DFT results

monoclinic ordered Si0.5Ge0.5 [Cm], under 0.5 GPa pressure
functional: GGA-PBEsol
lattice parameter along the a axis: 13.00 Å
b lattice parameter: 3.923 Å
cell length c: 5.543 Å
theoretical density: 3.922 g/cm3
⟨dNN⟩: 2.378 Å
smallest first-neighbour distance of germanium: 2.400 Å

tetragonal KNi2Se2 [I4/mmm], ε_biax = +2% in the (001) plane
functional: AM05
V/N: 19.8 Å³ per atom
experimental value: unstrained KNi2Se2 (I4/mmm): volume = 20.49 Å³/atom (diffraction)

RuCo2NiSi8 [P4/mmm]
functional: SevenNet-l3i5 (machine-learned potential)
V/N: 13.5 Å³ per atom

cubic BaPt2 [Fd-3m]
functional: LDA
theoretical energy gap: 0.00 eV

Co3Pd2Ge2Si3 [Cmmm], on the lattice of Ru3Pd2Ge2Si3
functional: GGA-PBEsol
magnetization M: 0.17 Bohr magnetons per atom

CoNiSi2 [Pmn21], +1% biaxial strain in the (100) plane
functional: LDA
density of electronic states g(E) within roughly 0.2 eV on either side of the Fermi level: 0.370 states/eV per atom

trigonal GaBNP [P3m1]
functional: rev-vdW-DF2
E_form: 0.26 eV per atom

trigonal CoAgNi [P3m1]
functional: MACE-MPA-0 (machine-learned potential)
V/N: 13.4 Å³ per atom

trigonal ordered In0.25Ga0.75Te [P3m1]
functional: PBE0@PBE
theoretical energy gap: 1.33 eV

BiSbTe3, atomically thin sheet, +1.5% in-plane biaxial strain
functional: PBEsol+D3
remark: doubtful
ionization potential: 5.18 eV

orthorhombic ordered TiSi0.5Ge0.5 [Pmmm]
functional: MACE-MPA-0 (machine-learned potential)
VRH shear modulus G: 35.92 GPa
Young's modulus (Voigt–Reuss–Hill average): 97.52 GPa

rhombohedral ordered Cd0.5Zn0.5S [R3m], -2.4% strain applied along the [0001] axis
functional: r²SCAN
average lateral strain: 0.776 %

monoclinic TiVO4 [Pc]
functional: r²SCAN
remark: doubtful: the average over energy may be far from the value at the Fermi level itself, and can even change the other way
spin polarisation in the vicinity of the Fermi level: 99.19 %

Ce3Ga [Pm-3m]
functional: GGA-PBEsol
V/N: 23.3 Å³ per atom

Ba2InSbSe5 [Cmc21], +0.75% uniaxial strain along [001]
functional: GGA-PBEsol
lattice parameter along the a axis: 4.272 Å
b lattice parameter: 18.86 Å
cell length c: 13.10 Å
theoretical density: 5.704 g/cm3
⟨dNN⟩: 2.774 Å
smallest first-neighbour distance of indium: 2.557 Å
experimental value: Ba2InSbSe5 (Cmc21): a = 4.305, b = 18.968, c = 13.034 Å (153 K, X-ray diffraction, on the paper's own axes); unstrained Ba2InSbSe5 (orthorhombic): density = 5.65 g/cm³ (153 K, calculated from X-ray cell)

Bi2TiAlO6 [Amm2]
functional: GGA-PBEsol
theoretical energy gap: 0.00 eV

ilmenite-type zinc metasilicate
functional: GGA-PBEsol
VRH shear modulus G: 67.69 GPa
Young's modulus (Voigt–Reuss–Hill average): 182.9 GPa
elastic constant C11: 430.7 GPa
elastic constant C12: 163.1 GPa
elastic constant C13: 96.95 GPa

PbSiCSn [P3m1]
functional: PET-OMat-S (machine-learned potential)
V/N: 20.9 Å³ per atom

spinel manganese gallate
functional: GGA-PBE
remark: not the ground state
electron effective mass: 0.19 m0

InGaMgO4 [R3m]
functional: GGA-PBE
V/N: 12.3 Å³ per atom

Ba3HfZr2O9 [Cmmm], +3% biaxial strain in the (001) plane
functional: GGA-PBEsol
longest O–X distance (X = first-shell neighbor): 2.166 Å
ε⊥ (normal to the (001) plane): -1.380 %

orthorhombic Sc3RuC4 [Immm]
functional: vdW-DF
density of electronic states g(E) within roughly 0.2 eV on either side of the Fermi level: 0.345 states/eV per atom

wurtzite cadmium sulfide
functional: PBE+D3(BJ)
lattice parameter along the a axis: 4.149 Å
cell length c: 6.758 Å
theoretical density: 4.763 g/cm3
⟨dNN⟩: 2.537 Å
shortest Cd nearest-neighbor distance: 2.537 Å
experimental value: a = 4.16, c = 6.756 Å (wurtzite), density = 4.9 g/cm³

monoclinic ordered Ge0.5Si0.5O2 [P2_1/c], +2% strain applied along the [001] axis
functional: GW (G₀W₀@PBE)
theoretical smallest direct gap: 4.909 eV